HSE06 run on CsBa2US5 (space group Immm) finished: calculated least direct gap = 2.24 eV
HSE06 run on RaSr3Cl8 (space group I4/mmm) finished: calculated least direct gap = 6.50 eV, calculated band gap with spin-orbit coupling = 6.50 eV, calculated least direct gap with spin-orbit coupling = 6.50 eV
HSE06 run on TiCe2Ca3As6 (space group C2/m) finished: calculated least direct gap = 1.02 eV, calculated band gap with spin-orbit coupling = 0.51 eV
HSE06 run on C10H10ClCrNO3 (space group P-1) finished: calculated least direct gap = 3.30 eV, calculated band gap with spin-orbit coupling = 3.26 eV
HSE06 run on BeSrGeO4 (space group I-4) finished: calculated least direct gap = 6.24 eV, calculated band gap with spin-orbit coupling = 6.19 eV
HSE06 run on CuLu2RbSe3S (space group Cmcm) finished: calculated least direct gap = 2.10 eV, calculated band gap with spin-orbit coupling = 1.97 eV
r²SCAN+U run on CoAcRbO4 (space group P2_1/m) finished: calculated least direct gap = 1.89 eV, calculated band gap with spin-orbit coupling = 1.87 eV
HSE06 run on PtRb2Cl6 (space group Fm-3m) finished: calculated least direct gap = 3.16 eV, calculated band gap with spin-orbit coupling = 3.03 eV, calculated least direct gap with spin-orbit coupling = 3.03 eV
HSE06 run on PuMg2Rb3Br9 (space group P-3m1) finished: calculated least direct gap = 0.90 eV
HSE06 run on C9H13NO3 (space group P21) finished: calculated least direct gap = 4.63 eV, calculated band gap with spin-orbit coupling = 4.60 eV
GW (G₀W₀@HSE06) run on HoAuSn (space group F-43m) (remark: 4f levels left out) finished: calculated least direct gap = 1.42 eV, quasiparticle weight at valence top = 0.79, quasiparticle weight at conduction bottom = 0.79
HSE06 run on Al2Ag2TeS3 (space group C2) finished: calculated least direct gap = 2.64 eV, calculated band gap with spin-orbit coupling = 2.53 eV, calculated least direct gap with spin-orbit coupling = 2.58 eV
HSE06 run on ZnK2GeS4 (space group I-4) finished: calculated least direct gap = 3.63 eV, calculated band gap with spin-orbit coupling = 3.63 eV
r2SCAN run on LaSrNaF6 (space group P3) finished: calculated least direct gap = 7.46 eV
HSE06 run on Pa2Cs3Se5F2 (space group I4/mmm) finished: calculated least direct gap = 1.50 eV
HSE06 run on ZnRb6S4 (space group P6_3mc) finished: calculated least direct gap = 2.75 eV, calculated band gap with spin-orbit coupling = 2.74 eV
HSE06 run on CsSr2Cl5 (space group Immm) finished: calculated least direct gap = 6.20 eV, calculated band gap with spin-orbit coupling = 6.19 eV
HSE06 run on Nb3SBr7 (space group P3m1) finished: calculated least direct gap = 1.60 eV, calculated band gap with spin-orbit coupling = 1.60 eV
HSE06 run on PbAgSbS3 (space group P2_1/c) finished: calculated least direct gap = 1.43 eV, calculated band gap with spin-orbit coupling = 1.06 eV, calculated least direct gap with spin-orbit coupling = 1.13 eV; vs experiment: band gap 1.5 eV (freieslebenite)
HSE06 run on C14H11N5 (space group P-1) finished: calculated least direct gap = 3.75 eV, calculated band gap with spin-orbit coupling = 3.69 eV
r2SCAN run on LiSbB2O6 (space group P2_1/c) finished: calculated least direct gap = 4.38 eV, calculated band gap with spin-orbit coupling = 4.31 eV
HSE06 run on Cu2BaGeS4 (space group I-42m) finished: calculated least direct gap = 1.94 eV, calculated band gap with spin-orbit coupling = 1.94 eV; vs experiment: Cu2BaGeS4 (P3121): band gap 2.47 eV (powder), band gap 2.49 eV (UV-vis diffuse reflectance)
HSE06 run on Ag4IBrCl2 (space group I-4) finished: calculated least direct gap = 2.49 eV, calculated band gap with spin-orbit coupling = 2.39 eV, calculated least direct gap with spin-orbit coupling = 2.39 eV
HSE06 run on Fr2H2Se (space group C2/c) finished: calculated least direct gap = 3.52 eV, calculated band gap with spin-orbit coupling = 3.18 eV, calculated least direct gap with spin-orbit coupling = 3.42 eV